Calculated properties

| Formula | Symmetry | System | Theory | Result | experiment |
|---|---|---|---|---|---|
| Rb2KTeH | P4/mmm | +2% uniaxial strain along [100] | DFT-r2SCAN | lowest optical-branch frequency at the BZ center (negative for an imaginary mode) 35.61 1/cm; mean clamped-ion dielectric constant 3.560; isotropically averaged refractive index n(λ → ∞) 1.887 | - |
| Ba2CoAuN | P4/mmm, #123 | - | DFT-PBEsol | lowest optical-branch frequency at the BZ center (negative for an imaginary mode) 33.98 1/cm | - |
| Mg3HgO4 | R-3m | - | DFT-PBEsol | volume per atom 10.6 Å³ per atom | - |
| CdRhNiPb | F-43m | - | LAK | volume per atom 18.1 Å³ per atom | - |
| Sr2NiSi3 | Pmm2, #25 | - | r²SCAN+rVV10 | DOS near EF (about ±0.2 eV) 0.365 states/eV per atom | - |
| CoPd7 | I4/mmm | - | DFT-HSE06 | DOS near EF (about ±0.2 eV) 0.480 states/eV per atom; spin polarisation near the Fermi level -54.21 %; largest local magnetic moment (spin contribution) 2.579 μB | - |
| LaSbS2F2 | Pmn2_1, #31 | under biaxial strain of +1.5% in the (001) plane | DFT-HSE06 | theoretical electronic band gap 2.49 eV | - |
| Hf2MoCu | Fm-3m | - | DFT-PBEsol | formation energy per atom -0.11 eV/atom | - |
| AgAuCl4 | C2/c, #15 | under biaxial strain of +2% in the (001) plane | r²SCAN+D3(BJ) | lowest optical-branch frequency at the BZ center (negative for an imaginary mode) 24.87 1/cm | - |
| Ga4InAl2N7 | R3m | - | DFT-PBEsol | electron effective mass 0.30 m_e | - |
| MgLi2SnTe4 | I-4, #82 | - | v2-sregTM | electron effective mass 0.58 m_e | - |
| TiNb2CN2 | Amm2, #38 | - | DFT-r2SCAN | crystallographic density Dx 7.056 g/cc; average nearest-neighbour interatomic distance 2.209 Å; cell length a 2.809 Å; unit cell dimension b 8.907 Å; length of lattice vector c 5.149 Å; ⟨d⟩ from the Ti site to its 6 NNs 2.207 Å | - |
| InGaB2Sb4 | Amm2, #38 | - | mBEEF | volume per atom 24.4 Å³ per atom | - |
| Zn2HgAsI3 | Pm | - | sX-LDA | theoretical direct band gap 1.344 eV | - |
| SiSe2 | I-42d, #122 | under biaxial strain of +2.4% in the (001) plane | PET-OMat-S (machine-learned potential) | volume per atom 28.4 Å³ per atom | unstrained SiSe2 (Ibam): volume = 28.28 Å³/atom (diffraction) |
| FeRuSi2 | P4/mmm, #123 | - | DFT-PBEsol | G_VRH 113.2 GPa; VRH-averaged elastic modulus E 296.9 GPa; frequency of the highest optical mode at Γ in the computed cell 405.4 1/cm; excess enthalpy over a mechanical mixture of Pm-3m FeSi and Pm-3m RuSi 67.41 meV atom⁻¹; Poisson's ratio (Voigt–Reuss–Hill average) 0.312; longitudinal sound speed in the polycrystalline material 7.306 km/s | - |